Ca4Y2Mn3Al9 (space group #164)
functional: r2SCAN
remark: the magnetic order is undecided
site magnetic moment (max.): 3.80 Bohr magnetons
magnetisation μ_0M: 0.11 T
absolute value of the spin polarization at E_F: 37 %
energetic preference for ferromagnetism over the lowest-lying alternative ordering: -13 meV per magnetic atom

Lu3ScV4Ge4 (space group #99)
functional: r2SCAN
site magnetic moment (max.): 1.94 Bohr magnetons
magnetisation μ_0M: 0.00 T
absolute value of the spin polarization at E_F: 0.00 %
energetic preference for ferromagnetism over the lowest-lying alternative ordering: -225 meV per magnetic atom

NaMgAlIrO6 (space group C2)
functional: r2SCAN+rVV10
site magnetic moment (max.): 1.15 Bohr magnetons
magnetisation μ_0M: 0.00 T
energetic preference for ferromagnetism over the lowest-lying alternative ordering: -72.6 meV per magnetic atom

Co2MnAl (space group P4/mmm)
functional: r2SCAN
site magnetic moment (max.): 3.17 Bohr magnetons
magnetisation μ_0M: 0.00 T
absolute value of the spin polarization at E_F: 0.00 %
energetic preference for ferromagnetism over the lowest-lying alternative ordering: -24 meV per magnetic atom
expt.: Co2MnAl (Fm-3m): saturation magnetisation 0.988 T (bulk)

Cs2HgMnCl6 (space group #139)
functional: HSE06
site magnetic moment (max.): 4.45 Bohr magnetons
magnetisation μ_0M: 0.00 T
energetic preference for ferromagnetism over the lowest-lying alternative ordering: -10 meV per magnetic atom

Cr2Si (space group I4/mmm)
functional: r2SCAN
site magnetic moment (max.): 1.39 Bohr magnetons
magnetisation μ_0M: 0.00 T
absolute value of the spin polarization at E_F: 0.00 %
energetic preference for ferromagnetism over the lowest-lying alternative ordering: -24.1 meV per magnetic atom

ordered K0.5Na0.5TiTe2 (space group #13)
functional: r2SCAN
remark: the magnetic order is undecided
site magnetic moment (max.): 0.94 Bohr magnetons
magnetisation μ_0M: 0.10 T

Mn7Ti4O18 (space group #143)
functional: r2SCAN+U
remark: the magnetic order is undecided
site magnetic moment (max.): 4.31 Bohr magnetons
magnetisation μ_0M: 0.48 T
energetic preference for ferromagnetism over the lowest-lying alternative ordering: -67 meV per magnetic atom

SnReCl6 (space group P-3)
functional: r2SCAN+rVV10
site magnetic moment (max.): 1.73 Bohr magnetons
magnetisation μ_0M: 0.00 T
energetic preference for ferromagnetism over the lowest-lying alternative ordering: -21 meV per magnetic atom

Cu2NbO4F (space group #129)
functional: r2SCAN
site magnetic moment (max.): 0.56 Bohr magnetons
magnetisation μ_0M: 0.00 T
energetic preference for ferromagnetism over the lowest-lying alternative ordering: -85 meV per magnetic atom

FeGa2Sn (space group P-1)
functional: r2SCAN
site magnetic moment (max.): 2.41 Bohr magnetons
magnetisation μ_0M: 0.00 T
absolute value of the spin polarization at E_F: 0.00 %
energetic preference for ferromagnetism over the lowest-lying alternative ordering: -98 meV per magnetic atom

CuFe2GeC2O4F12 (space group Pmna)
functional: r2SCAN+rVV10
remark: the magnetic order is undecided
site magnetic moment (max.): 3.98 Bohr magnetons
magnetisation μ_0M: 0.04 T
energetic preference for ferromagnetism over the lowest-lying alternative ordering: -78 meV per magnetic atom

Li2FeTe2 (space group #12)
functional: r2SCAN
site magnetic moment (max.): 3.50 Bohr magnetons
magnetisation μ_0M: 0.00 T
energetic preference for ferromagnetism over the lowest-lying alternative ordering: -8.7 meV per magnetic atom

LiFe21O32 (space group #5)
functional: r2SCAN+U
site magnetic moment (max.): 3.97 Bohr magnetons
magnetisation μ_0M: 0.50 T
energetic preference for ferromagnetism over the lowest-lying alternative ordering: -271 meV per magnetic atom

MnInGaAlO6 (space group #33)
functional: r2SCAN
site magnetic moment (max.): 3.09 Bohr magnetons
magnetisation μ_0M: 0.00 T
energetic preference for ferromagnetism over the lowest-lying alternative ordering: -11 meV per magnetic atom

FeRuO4 (space group #14)
functional: r2SCAN
site magnetic moment (max.): 3.61 Bohr magnetons
magnetisation μ_0M: 0.00 T
energetic preference for ferromagnetism over the lowest-lying alternative ordering: -36.3 meV per magnetic atom

Mg11V5O16 (space group #6)
functional: r2SCAN+U
remark: the magnetic order is undecided
site magnetic moment (max.): 2.21 Bohr magnetons
magnetisation μ_0M: 0.00 T
energetic preference for ferromagnetism over the lowest-lying alternative ordering: -190 meV per magnetic atom

CuBe4O5 (space group Ama2)
functional: r2SCAN+U
site magnetic moment (max.): 0.64 Bohr magnetons
magnetisation μ_0M: 0.00 T
energetic preference for ferromagnetism over the lowest-lying alternative ordering: -27 meV per magnetic atom

Mo2SiO7 (space group #5)
functional: r2SCAN+rVV10
remark: the magnetic order is undecided
site magnetic moment (max.): 0.43 Bohr magnetons
magnetisation μ_0M: 0.07 T
absolute value of the spin polarization at E_F: 55 %
energetic preference for ferromagnetism over the lowest-lying alternative ordering: -1 meV per magnetic atom

CuMnO2 (space group C2/c)
functional: r2SCAN+U
site magnetic moment (max.): 3.42 Bohr magnetons
magnetisation μ_0M: 0.00 T
energetic preference for ferromagnetism over the lowest-lying alternative ordering: -2 meV per magnetic atom
expt.: CuMnO2 (triclinic low-temperature crednerite (C-1 setting), P-1): ordered moment 3.03 μB (for Mn, 4 K, neutron powder diffraction)

AlCr4Se8 (space group F-43m)
functional: r2SCAN
site magnetic moment (max.): 2.85 Bohr magnetons
magnetisation μ_0M: 0.45 T
absolute value of the spin polarization at E_F: 100 %
energetic preference for ferromagnetism over the lowest-lying alternative ordering: 15 meV per magnetic atom

FeCoPd3Ge3 (space group #162)
functional: r2SCAN
site magnetic moment (max.): 2.26 Bohr magnetons
magnetisation μ_0M: 0.00 T
absolute value of the spin polarization at E_F: 0.00 %
energetic preference for ferromagnetism over the lowest-lying alternative ordering: -75 meV per magnetic atom

BiCuNi2O6 (space group P1)
functional: r2SCAN+U+rVV10
site magnetic moment (max.): 1.58 Bohr magnetons
magnetisation μ_0M: 0.33 T
absolute value of the spin polarization at E_F: 100 %
energetic preference for ferromagnetism over the lowest-lying alternative ordering: 6 meV per magnetic atom

La4AsO2 (space group #143)
functional: r2SCAN+rVV10
remark: the magnetic order is undecided
site magnetic moment (max.): 0.15 Bohr magnetons
magnetisation μ_0M: 0.02 T
absolute value of the spin polarization at E_F: 4 %